{"compound": "tetragonal lead titanate", "system": "-1.5% uniaxial strain along [001]", "method": "DFT-PBEsol", "orientationally averaged electronic relative permittivity εr,∞": 6.292, "zero-frequency electronic refractive index (directional average)": 2.508, "refractive index difference ne − no": -0.070, "measured": "unstrained PbTiO3 (P4mm): electronic permittivity 7 (300 K), refractive index 2.668 (ceramic, at 633 nm)"}
{"compound": "zinc selenide", "system": "+1% biaxial strain in the (001) plane", "method": "DFT-PBE", "remark": "doubtful", "orientationally averaged electronic relative permittivity εr,∞": 7.534, "zero-frequency electronic refractive index (directional average)": 2.745, "measured": "unstrained ZnSe (F-43m): refractive index 2.43 (below the gap); unstrained ZnSe (cubic, F-43m): electronic permittivity 5.9"}
{"compound": "zinc telluride", "method": "DFT-PBEsol", "remark": "doubtful", "orientationally averaged electronic relative permittivity εr,∞": 9.112, "zero-frequency electronic refractive index (directional average)": 3.019, "measured": "electronic permittivity 7.28 (sphalerite), refractive index 2.7 (zincblende, 300 K)"}
{"compound": "WMoS4", "space_group": "P-6m2", "system": "at 6 GPa", "method": "DFT (LDA)", "orientationally averaged electronic relative permittivity εr,∞": 13.72, "zero-frequency electronic refractive index (directional average)": 3.704}
{"compound": "InAl₃As₄", "space_group": "P-43m", "system": "+2.25% uniaxial strain along [001], other dimensions held", "method": "DFT-PBE", "remark": "doubtful", "orientationally averaged electronic relative permittivity εr,∞": 11.23, "zero-frequency electronic refractive index (directional average)": 3.352}
{"compound": "In₂GaAl₂P₅", "space_group": "R3m", "system": "+3.6% uniaxial strain along [1-100]", "method": "DFT-r2SCAN", "remark": "doubtful", "orientationally averaged electronic relative permittivity εr,∞": 8.743, "zero-frequency electronic refractive index (directional average)": 2.957}
{"compound": "LiGaAsCl", "space_group": "I212121", "method": "DFT-PBEsol", "remark": "doubtful", "orientationally averaged electronic relative permittivity εr,∞": 6.408}
{"compound": "AlInN₂", "space_group": "P3m1", "method": "DFT-PBE", "remark": "doubtful", "orientationally averaged electronic relative permittivity εr,∞": 6.587, "zero-frequency electronic refractive index (directional average)": 2.567}
{"compound": "wurtzite magnesium telluride", "method": "DFT-PBEsol", "orientationally averaged electronic relative permittivity εr,∞": 5.565, "zero-frequency electronic refractive index (directional average)": 2.359, "refractive index difference ne − no": 0.026}
{"compound": "Al3GaAs4", "space_group": "P-43m", "system": "-0.75% biaxial strain in the (111) plane", "method": "DFT-PBEsol", "remark": "doubtful", "orientationally averaged electronic relative permittivity εr,∞": 10.48}
{"compound": "LiAgF₂", "space_group": "I-42d", "method": "PBE+D3(BJ)", "orientationally averaged electronic relative permittivity εr,∞": 2.763, "zero-frequency electronic refractive index (directional average)": 1.662}
{"compound": "beta-gallium nitride", "method": "DFT-PBE", "orientationally averaged electronic relative permittivity εr,∞": 5.870, "measured": "electronic permittivity 5.35 (zinc blende, single crystal, 300 K)"}
{"compound": "CaF2", "space_group": "Pmc21", "method": "PBE+D3(BJ)", "orientationally averaged electronic relative permittivity εr,∞": 2.273, "zero-frequency electronic refractive index (directional average)": 1.508, "measured": "CaF2 (Fm-3m): electronic permittivity 2.05; CaF2 (fluorite, Fm-3m): refractive index 1.4339 (at 589 nm)"}
{"compound": "In₂SeS", "space_group": "P-6m2", "method": "r2SCAN+D4", "remark": "doubtful", "orientationally averaged electronic relative permittivity εr,∞": 6.535, "zero-frequency electronic refractive index (directional average)": 2.556}
{"compound": "NaSbO2", "space_group": "P4mm", "method": "DFT (LDA)", "orientationally averaged electronic relative permittivity εr,∞": 6.599, "zero-frequency electronic refractive index (directional average)": 2.569}
{"compound": "NaLi₂H₃", "space_group": "P-3m1", "system": "+2% uniaxial strain along [11-20]", "method": "PBE+D4", "orientationally averaged electronic relative permittivity εr,∞": 3.703}
{"compound": "K₂TaBiO₆", "space_group": "Fm-3m", "method": "DFT-PBEsol", "remark": "doubtful", "orientationally averaged electronic relative permittivity εr,∞": 5.921, "zero-frequency electronic refractive index (directional average)": 2.433}
{"compound": "beta-NaS", "space_group": "P63/mmc", "system": "-0.5% biaxial strain in the (0001) plane", "method": "DFT-PBEsol", "remark": "doubtful", "orientationally averaged electronic relative permittivity εr,∞": 4.336, "zero-frequency electronic refractive index (directional average)": 2.082}
{"compound": "aluminum arsenide", "method": "DFT-PBE", "orientationally averaged electronic relative permittivity εr,∞": 9.538, "measured": "electronic permittivity 8.16 (zincblende)"}
{"compound": "NaI", "space_group": "Fm-3m", "method": "DFT-PBE", "orientationally averaged electronic relative permittivity εr,∞": 3.324, "zero-frequency electronic refractive index (directional average)": 1.823, "refractive index difference ne − no": 0.000, "measured": "electronic permittivity 2.96 (squared refractive index extrapolated from visible to infinite wavelength), refractive index 1.85 (single crystal)"}
{"compound": "Mg₂CdZnO₄", "space_group": "P3m1", "system": "at 1.5 GPa", "method": "DFT (LDA)", "remark": "doubtful", "orientationally averaged electronic relative permittivity εr,∞": 4.212}
{"compound": "LuOBiS₂", "space_group": "P4/nmm", "system": "on the lattice of LaOBiS2", "method": "PBE+D3(BJ)", "remark": "doubtful", "orientationally averaged electronic relative permittivity εr,∞": 13.07, "zero-frequency electronic refractive index (directional average)": 3.616}
{"compound": "lithium hexafluorozirconate", "space_group": "P-31m", "method": "DFT-PBEsol", "orientationally averaged electronic relative permittivity εr,∞": 2.344, "zero-frequency electronic refractive index (directional average)": 1.531, "refractive index difference ne − no": 0.012}
{"compound": "GaAlAs₂", "space_group": "P3m1", "method": "DFT-PBEsol", "remark": "doubtful", "orientationally averaged electronic relative permittivity εr,∞": 11.50, "zero-frequency electronic refractive index (directional average)": 3.392}
{"compound": "ZrSi₅C₆", "space_group": "P3m1", "method": "DFT-PBE", "remark": "doubtful", "orientationally averaged electronic relative permittivity εr,∞": 10.60, "zero-frequency electronic refractive index (directional average)": 3.255}
{"compound": "InGa2ScN4", "space_group": "P3m1", "method": "DFT-PBEsol", "remark": "doubtful", "orientationally averaged electronic relative permittivity εr,∞": 6.773}
{"compound": "rutile GeO2", "space_group": "P42/mnm", "system": "+1% biaxial strain in the (100) plane", "method": "DFT-PBE", "remark": "doubtful", "orientationally averaged electronic relative permittivity εr,∞": 4.694, "zero-frequency electronic refractive index (directional average)": 2.167, "measured": "unstrained GeO2 (P42/mnm): electronic permittivity 4.4 (along c); unstrained GeO2 (tetragonal, rutile, P42/mnm): refractive index 2.05"}
{"compound": "NaBr", "space_group": "F-43m", "method": "DFT-PBE", "orientationally averaged electronic relative permittivity εr,∞": 2.298, "zero-frequency electronic refractive index (directional average)": 1.516, "refractive index difference ne − no": 0.000, "measured": "NaBr (Fm-3m): refractive index 1.642 (at 589 nm); NaBr (NaCl structure, Fm-3m): electronic permittivity 2.62 (square of refractive index)"}
{"compound": "scandium arsenide", "space_group": "F-43m", "method": "DFT-PBE", "orientationally averaged electronic relative permittivity εr,∞": 8.557, "zero-frequency electronic refractive index (directional average)": 2.925, "refractive index difference ne − no": 0.000}
{"compound": "wurtzite cadmium sulfide", "system": "at 1 GPa", "method": "DFT-PBE", "remark": "doubtful", "orientationally averaged electronic relative permittivity εr,∞": 6.126, "zero-frequency electronic refractive index (directional average)": 2.475, "measured": "CdS (P63mc) at ambient pressure: electronic permittivity 5.3; CdS (greenockite, P63mc) at ambient pressure: refractive index 2.506 (at 589 nm)"}
{"compound": "rubidium bromide", "space_group": "Pm-3m", "method": "DFT (LDA)", "orientationally averaged electronic relative permittivity εr,∞": 3.169, "zero-frequency electronic refractive index (directional average)": 1.780, "refractive index difference ne − no": 0.000, "measured": "RbBr (Fm-3m): refractive index 1.553 (powder, at 589 nm, grain immersion in white light); RbBr (NaCl structure, Fm-3m): electronic permittivity 2.33 (square of refractive index)"}
{"compound": "ZrSSe", "space_group": "P-3m1", "method": "PBE+D3(BJ)", "remark": "doubtful", "orientationally averaged electronic relative permittivity εr,∞": 12.79}